DFT results

Compound & Space group & Case & Theory & Result & observed \\
\hline
MnP-type ZrTe & - & - & DFT-r2SCAN & G-modulus 50 GPa; elastic modulus (E) 126 GPa & - \\
CdZn2Te3 & Cc & neutral Zn vacancy, Zn-rich & r2SCAN+rVV10 & formation energy E$_f$ 2.5 eV & - \\
orthorhombic Ag$_2$GeSeS$_2$ & Cmc2$_1$ & - & DD-r2SCANH with spin-orbit coupling & bandgap difference (lowest direct − fundamental, DD-r2SCANH) 0.02 eV & - \\
tetradymite-type Bi$_2$TeSe$_2$ & - & start: r²SCAN & G₀W₀@r2SCAN & lowest direct E$_g$^QP (G0W0 from r2SCAN) 1.16 eV; difference between the direct and fundamental band gaps (G0W0 from r2SCAN) 0.00 eV & Bi2TeSe2 (alloy, R-3m): band gap = 0.25 eV (ARPES at 10-80 K) \\
triclinic NiV$_{11}$O$_{18}$ & P1 & - & DFT-r2SCAN & E$_f$ -2.6 eV per atom & - \\
trigonal Pb$_2$TeCl$_2$ & P$\bar{3}$m1 & - & r2SCAN+rVV10 & calculated band-gap energy 1.7 eV & - \\
TlO(OH) & Pmn21 & - & DFT-HSE06 & calculated E$_g$ (direct) 1.17 eV; calculated band gap including spin-orbit coupling 1.14 eV & - \\
monoclinic Mg$_2$HgSe$_3$ & Cc & - & HSEsol & E$_f$ -1.0 eV per atom & - \\
MgNbFe4 & F-43m & - & DFT-r2SCAN & max. atomic moment 2.35 Bohr magnetons; spontaneous magnetization 1.03 T; unsigned degree of spin polarisation at E$_F$ 41 % & - \\
orthorhombic Ti$_5$Bi & Cmmm & - & r2SCAN+rVV10 & E$_f$ -0.1 eV per atom & - \\
tetragonal KSrTa$_2$O$_6$ (210) & P4/mmm & - & r2SCAN+rVV10 & surface energy 1.5 J m-2 & - \\
monoclinic Ca$_3$HgTi$_8$F$_{40}$ & Cm & - & PBE0 & E$_f$ -3.6 eV per atom & - \\
hexagonal MoSe & P6$_3$/m & - & DFT-r2SCAN & crystal density 5.99 g/cm^3; formation energy with respect to competing phases 58 meV per atom; atomization energy per atom 4.58 eV per atom; DOS(E$_F$) 0.52 per eV per atom & - \\
rhombohedral Tb$_4$CuS$_3$ & R$\bar{3}$m & - & DFT-r2SCAN & G-modulus 49 GPa; elastic modulus (E) 124 GPa & - \\
monoclinic Hf$_6$C$_5$N & C2/m & neutral N-site vacancy ($\mathrm{V_{N}}$), μ_N at the N-rich limit & DFT-r2SCAN & formation energy E$_f$ 3.6 eV & - \\
PtInSn & F-43m & - & DFT-r2SCAN & E$_f$ -0.6 eV per atom & - \\
triclinic Ca$_{32}$Ti$_7$NbN$_{32}$ & P1 & - & r2SCANh & crystal density 3.16 g/cm^3; formation energy with respect to competing phases 1 meV per atom & - \\
orthorhombic Nb$_2$B$_3$ (151) & Cmcm & - & DFT-r2SCAN & surface energy 2.7 J m-2 & - \\
rhombohedral BiSb$_3$Te$_6$ & R$\bar{3}$m & - & r2SCAN+D4 & barrier height for layer gliding 2.36 meV Å⁻² & - \\
tetragonal ThSbSe & P4/nmm & - & r2SCAN+rVV10 & elongation of the Wulff shape 1; flatness of the equilibrium crystal shape 1; fraction of the Wulff shape covered by the predominant {hkl} family 41 %; Wulff-shape surface energy Σγ_hkl A$_{hkl}$/ΣA_hkl 0.81 J m-2; energy of formation for a particle 5 nanometres in size -1.296 eV per atom; sphericity of the equilibrium crystal shape 0.94 & - \\
orthorhombic SrPtIn & Pnma & - & DFT-r2SCAN & crystal density 8.98 g/cm^3; formation energy with respect to competing phases -16 meV per atom; atomization energy per atom 4.17 eV per atom; DOS(E$_F$) 0.48 per eV per atom & - \\
rhombohedral Sc$_2$AsS & R$\bar{3}$m & - & DFT-PBEsol & crystal density 4.43 g/cm^3; formation energy with respect to competing phases 7 meV per atom; DOS(E$_F$) 0.38 per eV per atom & - \\
antifluorite Mg$_2$Si & - & - & r2SCANh & calculated E$_g$ (direct) 2.90 eV; crystal density 2.01 g/cm^3; formation energy with respect to competing phases -89 meV per atom & smallest direct gap = 2.27 eV (antifluorite, E0 transition at k = 0, tentative assignment, electroreflectance), density = 1.99 g/cm³ (cubic, 298 K) \\
calcite LuBO$_3$ (01$\bar{1}$2) & - & - & DFT-r2SCAN & surface energy 1.1 J m-2 & - \\